GGA-PBEsol gives RuPd2NiSi2 [P3m1, #156] a volume per atom of 13.0 Å³ per atom. GGA-PBE predicts that ZnSiN2 [P3m1, #156] (-1.2% (0001) biaxial strain) has a volume per atom of 10.6 Å³ per atom. Experimentally, Nb3Si (Pm-3m) has a volume of 18.79 Å³/atom (diffraction). PET-OMat-S (machine-learned potential) predicts that Cr3Si-type Nb3Si has a volume per atom of 16.8 Å³ per atom. GGA-PBEsol gives ordered InTe0.5S0.5 [Ima2, #46] (at 1 GPa) a volume per atom of 26.8 Å³ per atom. rev-vdW-DF2 predicts that Ge2SbScSe5 [P3m1] has a volume per atom of 24.1 Å³ per atom. When Nb2O5 (C2/c) is measured, the volume is 11.91 Å³/atom (diffraction). GGA-PBEsol predicts that Nb2O5 [P2/m] has a volume per atom of 13.7 Å³ per atom. GGA-PBE gives Ga2AlPAs2 [Imm2, #44] (+1.2% strain applied along the [001] axis) a volume per atom of 22.8 Å³ per atom. GGA-PBEsol predicts that Mg3Cu5 [C222] has a volume per atom of 13.9 Å³ per atom.